With PBE, we obtain for Nb (Im-3m) a cell volume per atom of 18.1 Å³ per atom. In the lab, it shows a volume of 18.56 Å³/atom (diffraction). With r2SCAN, we obtain for FeSi2 (P4/mmm) a cell volume per atom of 12.2 Å³ per atom. Experiment gives FeSi2 (P4/mmm) a volume of 12.88 Å³/atom (diffraction). Calculations on GaAl2P2As (Imm2) with PBEsol yield a cell volume per atom of 21.2 Å³ per atom. With PBEsol, we obtain for SrCaAsCl (No. 47) a cell volume per atom of 27.5 Å³ per atom. Calculations on TaWS$_{4}$ (No. 187) (+0.8% uniaxial strain along [11-20]) with PBE+D3(BJ) yield a cell volume per atom of 18.2 Å³ per atom. Calculations on BaFe$_{2}$PAs (No. 107) (+3% biaxial strain in the (110) plane) with PBEsol yield a cell volume per atom of 18.8 Å³ per atom. With PBE+U, we obtain for BiNiTiO$_{5}$ (No. 2) a cell volume per atom of 14.0 Å³ per atom. Calculations on Si2GeSn (P3m1) (-4.5% biaxial strain in the (0001) plane) with LDA yield a cell volume per atom of 21.6 Å³ per atom. With PET-OMAD-S (machine-learned potential), we obtain for ScPO4 (I-4) (+2.4% biaxial strain in the (001) plane) a cell volume per atom of 21.9 Å³ per atom. In the lab, unstrained ScPO4 (I41/amd) shows a volume of 10.43 Å³/atom (diffraction). Calculations on DyCrTeO$_{6}$ (No. 163) with PBE+U yield a cell volume per atom of 12.7 Å³ per atom. With MACE-MPA-0 (machine-learned potential), we obtain for B2 AlRu (Pm-3m) a cell volume per atom of 13.6 Å³ per atom. When it is measured, the volume is 13.39 Å³/atom (diffraction). With r2SCAN, we obtain for PtGe$_{4}$ (No. 68) a cell volume per atom of 17.8 Å³ per atom. Calculations on Ga$_{3}$AlAsSb$_{3}$ (No. 160) (-1.5% biaxial strain in the (0001) plane) with PET-MAD-S 1.6+D3(BJ) (machine-learned potential) yield a cell volume per atom of 26.3 Å³ per atom. With PBEsol, we obtain for AgGaAl (No. 166) a cell volume per atom of 18.5 Å³ per atom. With PBEsol, we obtain for ZrNb$_{2}$MoN$_{4}$ (No. 164) (-1% biaxial strain in the (11-20) plane) a cell volume per atom of 10.6 Å³ per atom. Calculations on Mo$_{4}$SSe$_{7}$ (No. 156) with PBE+D3(BJ) yield a cell volume per atom of 19.4 Å³ per atom. With PBEsol, we obtain for chalcopyrite CuInSe$_{2}$ (No. 122) (-0.75% biaxial strain in the (001) plane) a cell volume per atom of 23.9 Å³ per atom. Experimentally, unstrained CuInSe2 (I-42d) has a volume of 24.30 Å³/atom (293 K, diffraction). Calculations on AlB2N3 (Cc) with LDA yield a cell volume per atom of 8.7 Å³ per atom. With PET-OMat-S+D3(BJ) (machine-learned potential), we obtain for HfSnSSe$_{3}$ (No. 156) (at 1.5 GPa) a cell volume per atom of 23.3 Å³ per atom. Calculations on GeBiGaS$_{4}$ (No. 119) with PBEsol yield a cell volume per atom of 21.4 Å³ per atom. Calculations on GeNiSi (No. 216) (-2% biaxial strain in the (001) plane) with PET-MAD-S 1.6 (machine-learned potential) yield a cell volume per atom of 13.8 Å³ per atom. Calculations on LiBe$_{2}$Ge$_{2}$ (No. 129) with PET-MAD-S 1.6 (machine-learned potential) yield a cell volume per atom of 14.4 Å³ per atom. With EAM (force field), we obtain for WMoAl$_{4}$ (No. 22) (remark: doubtful: it relaxed to a cell whose proportions differ from the given one's by over 8%) a cell volume per atom of 16.4 Å³ per atom. With LDA, we obtain for Zr$_{2}$Br$_{5}$Cl$_{3}$ (No. 1) (+1.2% biaxial strain in the (010) plane) a cell volume per atom of 28.8 Å³ per atom. With CHGNet 0.3.0 (machine-learned potential), we obtain for ZrN (No. 194) (-1% biaxial strain in the (0001) plane) a cell volume per atom of 12.1 Å³ per atom. In experiments on unstrained ZrN (Fm-3m), the volume is 11.99 Å³/atom (diffraction). Calculations on Ga$_{4}$PAs$_{3}$ (No. 8) with PBE yield a cell volume per atom of 23.0 Å³ per atom. Calculations on CsW$_{3}$O$_{9}$ (No. 191) (at 2.5 GPa) with PBEsol yield a cell volume per atom of 13.9 Å³ per atom. With PET-MAD-S 1.6 (machine-learned potential), we obtain for ZrNbC$_{2}$ (No. 166) (+0.75% uniaxial strain along [0001]) a cell volume per atom of 12.1 Å³ per atom. Calculations on In (No. 12) with RPBE yield a cell volume per atom of 29.5 Å³ per atom. Experimentally, In (I4/mmm) has a volume of 26.02 Å³/atom (diffraction). Calculations on CrMoO$_{6}$ (No. 99) with PBEsol yield a cell volume per atom of 13.4 Å³ per atom. Calculations on Si2CGe (Pmn21) with PBEsol yield a cell volume per atom of 14.8 Å³ per atom. With PBEsol, we obtain for WSnO4 (Cmmm) a cell volume per atom of 12.0 Å³ per atom. As measured, WSnO4 (Pnna) has a volume of 13.65 Å³/atom (diffraction).